DFT-r2SCAN predicts that D022 HfAl3 (I4/mmm) has a volume of 17.0 Å³/atom. r²SCAN+U gives double perovskite Sr2NiTeO6 (C2/m) a volume of 12.4 Å³/atom. In the lab, it shows a volume of 12.33 Å³/atom (diffraction).